## rutile-type zinc difluoride, external pressure of 4 GPa
DFT (PBEsol) results
atomic volume: 11.2 Å³ per atom
experiment: ZnF2 (P42/mnm) at ambient pressure: volume 11.55 Å³/atom (diffraction)

## half-Heusler magnesium silver antimonide, external pressure of 6 GPa
DFT (PBEsol) results
remark: without LO-TO splitting
ω_max(Γ): 213 1/cm

## cubic iridium nitride Ir2N (Fm-3m)
MACE-MPA-0 (machine-learned potential) results
remark: without LO-TO splitting
ω_max(Γ): 165 1/cm

## cubic zinc telluride (F-43m), external pressure of 1.5 GPa
DFT-LDA results
atomic volume: 26.0 Å³ per atom
experiment: ZnTe (F-43m) at ambient pressure: volume 28.08 Å³/atom (diffraction)

## rock-salt PbSe (Fm-3m), -0.5% biaxial strain in the (111) plane
GFN1-xTB (tight binding) results
atomic volume: 25.9 Å³ per atom
experiment: unstrained PbSe (Fm-3m): volume 28.45 Å³/atom (120 K, diffraction)

## cubic ordered RbBr0.75Cl0.25 (Pm-3m)
DFT (PBEsol) results
crystal density: 3.288 g cm⁻³
mean nearest-neighbour (NN) spacing: 3.390 Å
unit-cell edge length a: 6.780 Å
mean bond length at the Cl site for 6-fold coordination: 3.390 Å
mean bond length at the Br site for 6-fold coordination: 3.390 Å

## tetragonal AlGa2P2As (I-4m2)
PET-OMAD-S (machine-learned potential) results
Hill shear modulus: 42.24 GPa
aggregate Young's modulus Y (VRH): 106.7 GPa
C11: 139.6 GPa
C12: 29.60 GPa
C13: 55.99 GPa
C33: 111.3 GPa

## rhombohedral ordered Sc0.5Al0.5N (R-3m), applied [0001]–[11-20] shear of +3.38%
PET-OMAD-S+D3(BJ) (machine-learned potential) results
energy difference ΔE with respect to the unstrained lattice: 4.943 meV per atom
τ: 4.980 GPa